C5H9NO3S (P-1): theory against experiment

Volume. Experiment gives 10.39 Å³/atom (293 K, diffraction). Calculations give 9.35 Å³/atom with r²SCAN+rVV10.